DFT results

CoTiSn (P6<sub>3</sub>/mmc), (10-10) biaxial strain, ε = +1% by PET-OMAD-S (machine-learned potential) -> V/N 15.2 Å³ per atom; vs measured: unstrained CoTiSn (F-43m): volume 17.97 Å³/atom (diffraction)
PbVO<sub>3</sub> (P4mm), (001) biaxial strain, ε = +1.5% by r²SCAN -> ε<sub>zz</sub> (z normal to the (001) plane) -3.134 %
AlBP2 (P3m1) by LDA -> V/N 15.5 Å³ per atom
Zn<sub>4</sub>HgSnS<sub>6</sub> (P-3m1) by PET-OMat-S (machine-learned potential) -> enthalpy of formation -0.37 eV/atom
Pb2ZrTiO6 (Pmm2) by PBE -> cell length a 4.025 angstrom, cell length b 7.971 angstrom, cell length c 4.486 angstrom, density ρ 7.493 g/cm³, mean nearest-neighbour distance 2.040 angstrom, shortest bond length from Pb to its first coordination sphere 2.482 angstrom
pyrite-type RuS2 (Pa-3) by PET-MAD-S 1.6 (machine-learned potential) -> speed of sound (longitudinal, polycrystalline) 7.218 km/s, S-wave velocity of the polycrystalline material 4.327 km/s, Θ<sub>D</sub> (elastic) 578.0 K
NbAl<sub>5</sub> (P6<sub>3</sub>22), -1.6% axial strain in the [0001] direction by PET-MAD-S 1.6 (machine-learned potential) -> lowest zone-center optical phonon frequency (negative if imaginary) 127.2 cm-1
KYSn<sub>2</sub>O<sub>6</sub> (Fm-3m) by r²SCAN -> V/N 13.1 Å³ per atom
Sc<sub>4</sub>InN<sub>5</sub> (C2/m), +0.8% axial strain in the [001] direction by PBEsol -> elastic strain energy 0.784 meV/atom, uniaxial stress (tension positive) 2.945 GPa
InGaAlP<sub>3</sub> (Cm) by PET-OMat-S+D3(BJ) (machine-learned potential) -> enthalpy of formation -0.37 eV/atom
CoNi<sub>3</sub>GeSi<sub>3</sub> (Pm), (001) biaxial strain, ε = -2.4% by MACE-MPA-0 (machine-learned potential) -> elastic strain energy 12.00 meV/atom, ⟨σ<sub>∥</sub>⟩ (tension positive) -6.664 GPa
sodium lanthanum titanate (NaLaTi<sub>2</sub>O<sub>6</sub>) (P4/mmm) by PBEsol -> V/N 11.6 Å³ per atom
cubic lanthanum aluminum oxide (Pm-3m), (001) biaxial strain, ε = +1.5% by MACE-MPA-0+D3(BJ) (machine-learned potential) -> elastic strain energy 5.598 meV/atom, ⟨σ<sub>∥</sub>⟩ (tension positive) 5.351 GPa
zinc-blende SnGe by r²SCAN -> G<sub>VRH</sub> 36.75 GPa, Young's modulus (Voigt–Reuss–Hill average) 90.20 GPa, C11 89.52 GPa, C12 37.89 GPa, C44 46.56 GPa, ν (Hill average) 0.227
nickel(II) tungstate (NiWO<sub>4</sub>) (P2/c), -2.4% axial strain in the [001] direction by r²SCAN (remark: doubtful) -> reciprocal of the direction-averaged inverse hole effective mass 1.063 m0
VTaNb<sub>2</sub>N<sub>4</sub> (P3m1) by LAK (remark: doubtful: it includes the strain energy of another functional's geometry) -> enthalpy of formation -1.23 eV/atom